When NaInS₂ [R3̄m, #166] is calculated with r2SCAN+D4, the V/N is 20.7 Å3/atom. As measured, NaInS2 (R-3m) has a volume of 20.76 Å³/atom (diffraction).
When FePS₃ [C2/m, #12] is calculated with rev-vdW-DF2, the V/N is 18.6 Å3/atom. Experimentally, FePS3 (C2/m) has a volume of 19.57 Å³/atom (diffraction).
We ran PBEsol on Mg2Zn2S3Se [P3m1] and found that its V/N is 21.6 Å3/atom.
We ran LDA on CaMgF₄ [P4/mmm, #123] and found that its V/N is 11.2 Å3/atom.
We ran PBE on ScAlN2 [R-3m] and found that its V/N is 10.0 Å3/atom.
We ran PBE on Bi5SbAs6 [Cm] and found that its V/N is 29.1 Å3/atom.
We ran PBEsol on HfTaC2 [P-4m2] and found that its V/N is 14.6 Å3/atom.
We ran SevenNet-l3i5 (machine-learned potential) on ZrSi3C4 [P3m1] and found that its V/N is 12.0 Å3/atom.
We ran RPBE on Mg3HgTe4 [P-43m] and found that its V/N is 36.2 Å3/atom.
We ran PBE+D3(BJ) on TiSnSe₄ [P2/m, #10] and found that its V/N is 23.4 Å3/atom.
We ran PET-OMAD-S (machine-learned potential) on TlBiS₂ [R3̄m, #166] and found that its V/N is 26.1 Å3/atom. Experiment gives it a volume of 26.59 Å³/atom (295 K, diffraction).
We ran MACE-MPA-0 (machine-learned potential) on BC8 Ge and found that its V/N is 21.7 Å3/atom. In experiments on Ge (Fd-3m), the volume is 22.63 Å³/atom (298 K, diffraction).
We ran PET-OMat-S (machine-learned potential) on Mg2ZnO3 [Immm] and found that its V/N is 9.8 Å3/atom.
We ran r2SCAN on TiNbCN [R3m, #160] and found that its V/N is 10.4 Å3/atom.
We ran r2SCAN on Ta₂TiC₃ [Immm, #71] and found that its V/N is 10.8 Å3/atom.
We ran SevenNet-l3i5 (machine-learned potential) on B2 PtAl [Pm3̄m, #221] and found that its V/N is 14.8 Å3/atom.
We ran rVV10 on SnGe₂Si₃C₆ [P6̄2m, #189] and found that its V/N is 16.4 Å3/atom.
When TlGaSe₂ [I4/mcm, #140] is calculated with LDA, the V/N is 24.3 Å3/atom. Measurements on it find a volume of 26.01 Å³/atom (diffraction).
We ran GFN1-xTB (tight binding) on ordered GaAs₀.₇₅P₀.₂₅ [P4̄3m, #215] and found that its V/N is 23.6 Å3/atom.
When HfTi₂TaNb₂N₆ [Pmm2, #25] is calculated with PET-OMAD-S (machine-learned potential), the V/N is 10.3 Å3/atom.
When HfCl₄ [P2/c, #13] is calculated with optB88-vdW, the V/N is 26.7 Å3/atom. In the lab, it shows a volume of 27.35 Å³/atom (diffraction).
We ran PET-OMat-S (machine-learned potential) on ordered Cs₀.₅Li₀.₅Cl [P4/nmm, #129] and found that its V/N is 29.5 Å3/atom.
We ran PBEsol on YScInN₃ [Imm2, #44] and found that its V/N is 12.8 Å3/atom.
We ran PBEsol on delta-WN [P6̄m2, #187] and found that its V/N is 10.1 Å3/atom. In the lab, WN (P-6m2) shows a volume of 10.23 Å³/atom (diffraction).
When ordered Sn₀.₂₅Si₀.₇₅ [P3m1, #156] is calculated with PBE, the V/N is 24.0 Å3/atom.
When 2H-BaMnO₃ [P6₃/mmc, #194] is calculated with LDA+U (remark: not the ground state), the V/N is 13.2 Å3/atom. In experiments on it, the volume is 13.54 Å³/atom (diffraction).
When HfTiS2Se2 [Pm] is calculated with PBE+D3(BJ), the V/N is 21.2 Å3/atom.
We ran PET-OMat-S (machine-learned potential) on In₃GaSbN₃ [Pm, #6] and found that its V/N is 18.3 Å3/atom.
We ran MACE-MPA-0 (machine-learned potential) on YAuTi2O6 [Pmn21] and found that its V/N is 12.2 Å3/atom.
We ran PBE+D3(BJ) on 1T-SnSe₂ [P3̄m1, #164] and found that its V/N is 25.5 Å3/atom. As measured, SnSe2 (P-3m1) has a volume of 25.74 Å³/atom (diffraction).
When Si3Ge2Sn [Imm2] is calculated with PBEsol, the V/N is 23.1 Å3/atom.
When wurtzite InN is calculated with PET-OMAD-S (machine-learned potential), the V/N is 15.5 Å3/atom. As measured, it has a volume of 15.39 Å³/atom (diffraction).